Simulation summary

cubic antiperovskite Ca3SbN | hybrid DFT (HSE06) | V/N 23 Å3/atom; vs lab value: volume = 22.87 Å³/atom (diffraction)